| Compound | Space group | System | Method | Remark | Result | experiment |
|---|---|---|---|---|---|---|
| HfTiO2S2 | Cmmm | at 16 GPa | PBEsol | - | lattice parameter along the a axis 6.488 Å; length of lattice vector b 8.410 Å; lattice parameter c 3.054 Å; calculated density 6.428 g/cm^3; mean NN distance 2.088 Å; minimum first-shell distance around O 1.942 Å | - |
| orthorhombic Nd2Mn3Ge3Si2 | Ibam | - | PBE | - | lattice parameter along the a axis 9.787 Å; length of lattice vector b 12.34 Å; lattice parameter c 5.772 Å | - |
| rhombohedral LiHNb2O6 | R3 | - | PBEsol | - | lattice parameter along the a axis 4.847 Å; lattice parameter c 14.16 Å; calculated density 5.009 g/cm^3; mean NN distance 1.739 Å; minimum first-shell distance around Nb 1.861 Å; d_max from Nb to its first coordination shell 2.056 Å | - |
| monoclinic Hf2TiS6 | C2/m | ε_biax = -1% in the (001) plane | r²SCAN+D3(BJ) | - | lattice parameter along the a axis 18.26 Å; length of lattice vector b 3.521 Å; lattice parameter c 5.828 Å; calculated density 5.293 g/cm^3; mean NN distance 2.466 Å; minimum first-shell distance around Hf 2.500 Å | - |
| güggenite (MgCu2O3) | - | ε_biax = -3% in the (001) plane | PBEsol | - | lattice parameter along the a axis 3.900 Å; length of lattice vector b 9.039 Å; lattice parameter c 3.292 Å; calculated density 5.706 g/cm^3; mean NN distance 1.922 Å; minimum first-shell distance around O 1.896 Å | MgCu2O3 (Pmmn): a = 4, b = 9.35, c = 3.19 Å (diffraction, on the paper's own axes) |
| orthorhombic AgCuO4 | Imma | uniaxially strained by -1% along [010] | PBE | - | lattice parameter along the a axis 5.564 Å; length of lattice vector b 6.104 Å; lattice parameter c 9.447 Å; calculated density 4.873 g/cm^3; mean NN distance 1.951 Å; minimum first-shell distance around O 1.885 Å | - |
| NaFeAs | P4/nmm | -2% uniaxial strain along [001] | PBE | doubtful | lattice parameter along the a axis 3.942 Å; lattice parameter c 6.755 Å; calculated density 4.864 g/cm^3; mean NN distance 2.559 Å; minimum first-shell distance around Na 2.992 Å; d_max from Na to its first coordination shell 3.137 Å | unstrained NaFeAs (P4/nmm): a = 3.955, c = 7.052 Å (298 K, powder X-ray diffraction) |
| L11 CuPt | R-3m | - | PBE | - | lattice parameter along the a axis 2.736 Å; lattice parameter c 12.96 Å; calculated density 15.34 g/cm^3; mean NN distance 2.676 Å; d_min(Pt–any atom) 2.676 Å | a = 2.7, c = 12.9 Å (L1_1 (rhombohedral, ordered)); CuPt (hongshiite, R-3m): density = 15.63 g/cm³ |